First-principles data

Crystal	Space group	Case	Method	Remark	Atomic volume [Å^3/atom]	experiment
tetragonal Hf2LaNaO6	I-42m	-2% biaxial strain in the (110) plane	DFT-r2SCAN	-	12.8	-
orthorhombic MoSb2	Pnnm	+1.6% biaxial strain in the (001) plane	PET-OMat-S (machine-learned potential)	-	25.2	-
HfTiV4H8	I-4	at 8 GPa	DFT-r2SCAN	-	7.5	-
trigonal Cd2SrSb2	P-3m1	-	PET-OMat-S (machine-learned potential)	-	31.5	volume 30.04 Å³/atom (diffraction)
tetragonal NbNaO2S	P4/mmm	at 10 GPa	DFT-PBEsol	-	14.3	-
In4P2AsSb	P-4m2	-0.75% biaxial strain in the (001) plane	GFN1-xTB (tight binding)	-	28.5	-
monoclinic SnGe3Si2N8	Pm	-	MACE-MPA-0 (machine-learned potential)	-	12.6	-
tetragonal PtMn3N	P-4m2	-1.2% biaxial strain in the (001) plane	PET-OMat-S (machine-learned potential)	doubtful	12.4	unstrained PtMn3N (Pm-3m): volume 12.53 Å³/atom (diffraction)
trigonal Al3InN4	P3m1	-	PET-OMat-S+D3(BJ) (machine-learned potential)	-	11.6	-
hexagonal ReSSe	P63mc	at 4 GPa	PBE+D3(BJ)	-	16.7	-
rhombohedral MgSiN2 (magnesium silicon nitride)	R3m	-	PBE+D3(BJ)	-	10.8	-
Zn2SSe	I212121	-	MACE-MPA-0+D3(BJ) (machine-learned potential)	-	21.1	-